{"formula": "cubic zirconium oxysulfide", "xc": "DFT-PBEsol", "static ε_r": 17.5}
{"formula": "VCo2Li3O6", "sg": "C2/m, no. 12", "case": "-3% uniaxial strain along [010], other dimensions held", "xc": "SevenNet-l3i5 (machine-learned potential)", "strain energy [meV atom⁻¹]": 5.064, "uniaxial tensile stress (negative in compression) [GPa]": -6.466}
{"formula": "Na2IrO3", "sg": "C2/m", "case": "+2.4% uniaxial strain along [010]", "xc": "DFT-r2SCAN", "N(E) within ~0.4 eV of E_F [states/eV per atom]": 0.334, "spin polarization around the Fermi energy [%]": -64.01, "maximum local spin moment [Bohr magnetons]": 0.452, "lab value": "unstrained Na2IrO3 (C2/m): ordered moment 0.22 μB (single crystal, for Ir, single-crystal neutron diffraction)"}
{"formula": "In2Au", "sg": "P-3m1, no. 164", "xc": "DFT-PBE", "volume per atom [Å^3/atom]": 24.3, "lab value": "In2Au (Fm-3m): volume 22.91 Å³/atom (diffraction)"}
{"formula": "Li7NbO6", "sg": "R3", "case": "+1% biaxial strain in the (0001) plane", "xc": "DFT-PBE", "directionally averaged hole effective mass (harmonic mean) [m_e]": 1.201}
{"formula": "VTiC", "sg": "P3m1, no. 156", "xc": "PET-OMat-S (machine-learned potential)", "min. optical phonon freq. at Γ (imag. as negative) [cm^-1]": 233.7}
{"formula": "YAlO3", "sg": "C2/m", "xc": "DFT-PBE", "directionally averaged hole effective mass (harmonic mean) [m_e]": 2.268}
{"formula": "GaYScN3", "sg": "P3m1, no. 156", "xc": "PET-OMAD-S (machine-learned potential)", "min. optical phonon freq. at Γ (imag. as negative) [cm^-1]": 94.77}
{"formula": "Mn2S3", "sg": "R-3c", "xc": "DFT-HSE06", "net magnetization [Bohr magnetons per atom]": 0.00}
{"formula": "face-centered cubic ruthenium", "xc": "DFT-PBEsol", "bulk modulus K [GPa]": 345, "lab value": "Ru (P63/mmc): bulk modulus 327.1 GPa"}
{"formula": "ordered Sn0.5Ge0.5O2", "sg": "Pmn2_1, no. 31", "case": "+0.5% uniaxial strain along [100]", "xc": "DFT (LDA)", "directionally averaged hole effective mass (harmonic mean) [m_e]": 1.381, "strain energy [meV atom⁻¹]": 0.257, "uniaxial tensile stress (negative in compression) [GPa]": 1.695}
{"formula": "ordered Ta0.5Nb0.5Mn2", "sg": "F-43m, no. 216", "xc": "SevenNet-0 (machine-learned potential)", "formation enthalpy [eV/atom]": -0.23}
{"formula": "Sn2MoSe6", "sg": "C2/m, no. 12", "xc": "MACE-MPA-0 (machine-learned potential)", "remark": "doubtful: it includes the strain energy of another functional's geometry", "formation enthalpy [eV/atom]": -0.31}
{"formula": "Si7C3", "sg": "Imm2", "xc": "PET-OMat-S (machine-learned potential)", "volume per atom [Å^3/atom]": 14.5}
{"formula": "ordered Sn0.5Ge0.5", "sg": "R-3m, no. 166", "case": "+3% biaxial strain in the (0001) plane", "xc": "MACE-MPA-0 (machine-learned potential)", "strain energy [meV atom⁻¹]": 11.52, "mean in-plane stress (negative in compression) [GPa]": 1.935}
{"formula": "ordered AlP0.75As0.25", "sg": "R3m, no. 160", "case": "-1% uniaxial strain along [11-20]", "xc": "DFT-PBEsol", "directionally averaged hole effective mass (harmonic mean) [m_e]": 0.368, "strain energy [meV atom⁻¹]": 0.816, "uniaxial tensile stress (negative in compression) [GPa]": -1.206}
{"formula": "YScCl6", "sg": "R3", "xc": "DFT (LDA)", "computed E_gap [eV]": 3.76}
{"formula": "NbGe2Sb", "sg": "R3m, no. 160", "xc": "MACE-MPA-0 (machine-learned potential)", "formation enthalpy [eV/atom]": 0.07}
{"formula": "Sn (tin)", "sg": "Imma, no. 74", "xc": "r²SCAN+D3(BJ)", "computed E_gap [eV]": 0.00, "lab value": "Sn (α): band gap 0.0 eV (300 K, direct)"}
{"formula": "Cd3Y", "sg": "Fm-3m, no. 225", "case": "at 4 GPa", "xc": "DFT-r2SCAN", "a-axis lattice constant [Å]": 7.006, "mass density [g/cm³]": 8.232, "mean nearest-neighbour (NN) spacing [Å]": 3.034, "minimum distance from Y to its nearest neighbors [Å]": 3.034, "largest Y–ligand distance in the first coordination shell [Å]": 3.034, "volumetric change [%]": -5.162, "lab value": "Cd3Y (Fm-3m) at ambient pressure: a = 7.412 Å (diffraction)"}
{"formula": "SnO2 (tin dioxide)", "sg": "P4_2/nmc, no. 137", "xc": "DFT-PBE", "computed E_gap [eV]": 1.18, "lab value": "SnO2 (rutile, P42/mnm): band gap 3.8 eV (powder, UV-vis-NIR diffuse reflectance)"}
{"formula": "Sn2SSe3", "sg": "P-3m1", "case": "-1.5% biaxial strain in the (0001) plane", "xc": "DFT (LDA)", "computed E_gap [eV]": 0.35}
{"formula": "brookite titanium dioxide", "sg": "Pbca, no. 61", "case": "+1.8% shear strain between [010] and [001]", "xc": "DFT-PBE", "computed minimum vertical band gap [eV]": 2.400, "lab value": "unstrained TiO2 (brookite, Pbca): band gap 3.1 eV"}
{"formula": "WTiCN", "sg": "P3, no. 143", "case": "at 2.5 GPa", "xc": "PET-OMat-S (machine-learned potential)", "volume per atom [Å^3/atom]": 10.8}